First-principles data

crystal, symmetry, case, expt., method, remark, result
ScTi2N2, Immm, -, -, DFT (LDA), -, calculated E_g 0.00 eV
InAgTi, "P6_3/mmc, no. 194", "(11-20) surface plane, 9.3 Å slab", -, HSE12s, doubtful: it includes the strain energy of another functional's geometry, surface energy γ 1.22 J m⁻²
In2Cd2O5, "R3m, no. 160", "neutral O-site vacancy (V_O) (site 4 of 5), 36-atom supercell, elemental reference states", -, DFT (LDA), doubtful: it includes the strain energy of another functional's geometry, formation energy E_f 2.77 eV
NiCo2VSi5, "P3m1, no. 156", "(11-20) surface plane, 7.5 Å slab", -, DFT-PBEsol, -, work function Φ 4.82 eV
AlInB2N4, "Pm, no. 6", "neutral B-site vacancy (V_B) (site 1 of 2), 32-atom supercell, elemental reference states", -, DFT-PBEsol, -, formation energy E_f 6.65 eV
RhRu4, "P-3m1, no. 164", "(10-10) surface plane, 9.3 Å slab", -, WC, doubtful: it includes the strain energy of another functional's geometry, surface energy γ 3.20 J m⁻²
MnPdCaGe2, "I-4m2, no. 119", -, -, DFT-HSE06, doubtful: it includes the strain energy of another functional's geometry, E_f -0.62 eV per atom
Zn4Mg4S3O2SeTe2, "Pmm2, no. 25", -, -, DFT-HSE06, doubtful, calculated E_g 0.24 eV
Al2Ag2Sr, "P4/nmm, no. 129", "(110) surface plane, 6.6 Å slab", -, DFT-r2SCAN, doubtful, density of states within about 0.2 eV of the Fermi energy 0.476 states/eV per atom
Zn3La2Ca, "P4/mmm, no. 123", "Ag atom occupying a Zn lattice site (Ag_Zn) (next to 4 Ca and 4 La), site fraction 1/12", -, DFT-r2SCAN, -, lattice parameter along the a axis 3.739 angstrom; c 11.17 angstrom; avg. dopant–NN distance (8 neighbors) 3.251 angstrom; relative variation of the volume per atom 0.260 %
Au5Zn2Al2, C2/m, "(001) surface, 10.4 Å film", -, DFT-r2SCAN, -, calculated E_g 0.00 eV
TiMnRuSn, F-43m, -, -, DFT-r2SCAN, doubtful, density of states within about 0.2 eV of the Fermi energy 1.052 states/eV per atom; Fermi velocity averaged over the Fermi surface 2.494 10⁵ m/s; near-E_F spin polarization -25.90 %; largest on-site spin moment 2.719 μB
Ni3PdGeSi, "P3m1, no. 156", "(11-20) surface plane, 5.9 Å slab", -, r2SCAN+rVV10, -, work function Φ 4.87 eV
cesium tetrafluoroantimonate(III) (CsSbF4), "C2, no. 5", -, -, r2SCAN+D3(BJ)-ATM, -, electron effective mass m* 1.27 mₑ
silver antimony sulfide (AgSbS2), "Pnma, no. 62", -, AgSbS2 (phase not stated): density = 5.2 g/cm³, DFT-HSE06, -, lattice parameter along the a axis 6.312 angstrom; lattice parameter b 3.887 angstrom; c 15.70 angstrom; volumetric mass density 5.067 g/cc; mean NN distance 2.488 angstrom; minimum interatomic distance 2.420 angstrom
Zr3O, R-3c, "(10-10) surface, 6.5 Å film", -, DFT-PBEsol, -, calculated E_g 0.00 eV
FeRbO6I, "P312, no. 149", -, -, DFT-PBEsol, -, B_0 57 GPa
Ca2ZnNAs, P4/mmm, "Si substituting for As, 1 in 6", -, DFT-PBEsol, -, density of states within about 0.4 eV of the Fermi energy 0.125 states/eV per atom
Hg6CdTe7, "R3m, no. 160", -, -, LC-ωPBE, -, calculated largest energy gap near the Fermi level 4.309 eV; calculated electronic gap between occupied and empty levels 4.309 eV
W2MoGe2Si4, Fmm2, -, -, DFT-r2SCAN, -, cell volume per atom 14.0 A^3/atom
In4IrLa, "Pmma, no. 51", "neutral Ir-site vacancy (V_Ir), 24-atom supercell, elemental reference states", -, optB88-vdW, doubtful: it includes the strain energy of another functional's geometry, formation energy E_f 0.80 eV
Zr5C4N, "Immm, no. 71", "neutral C-site vacancy (V_C) (site 2 of 2), 30-atom supercell, elemental reference states", -, DFT (LDA), doubtful: it includes the strain energy of another functional's geometry, formation energy E_f 1.30 eV
ReNb8N9, "Cm, no. 8", dopant pair: middle, -, HSEsol, -, density of states within about 0.4 eV of the Fermi energy 0.198 states/eV per atom
NaO2, Pa-3, -, NaO2 (Pnnm): volume = 13.53 Å³/atom (diffraction), MACE-MPA-0 (machine-learned potential), -, cell volume per atom 13.8 A^3/atom
Ge5Si3, "Pm, no. 6", "neutral Si-site vacancy (V_Si) (site 2 of 3), 32-atom simulation cell, Ge-rich chemical potentials", -, TM, doubtful: it includes the strain energy of another functional's geometry, formation energy E_f 2.80 eV
TiCo, Pnma, "(010) surface, 6.1 Å film", -, DFT-HSE06, -, work function Φ 4.33 eV
AlGaInP3, "Cmc2_1, no. 36", "(110) surface plane, 3.9 Å slab", -, PBEsol+D3(BJ), -, calculated E_g 2.27 eV
neodymium dioxide (NdO2), "C2/m, no. 12", -, -, DFT-HSE06, -, calculated E_g 4.80 eV
CoCl3, P-31m, "sheet, 3 layers", -, DFT-r2SCAN, -, calculated E_g 1.66 eV
IrScO4, "P2_1/c, no. 14", "(001) surface plane, 10.5 Å slab", -, DFT-r2SCAN, -, surface energy γ 1.38 J m⁻²
NiPdCo2, "P-6m2, no. 187", "neutral Ni-site vacancy (V_Ni), supercell size: 36 atoms", -, DFT-PBEsol, doubtful, M_tot per cell 39.74 μB
Al2Ga2BAs5, "R3m, no. 160", "neutral B-on-Ga antisite defect (B_Ga) (site 1 of 2), 40-atom supercell, elemental reference states", -, optPBE-vdW, doubtful: it includes the strain energy of another functional's geometry, formation energy E_f 1.00 eV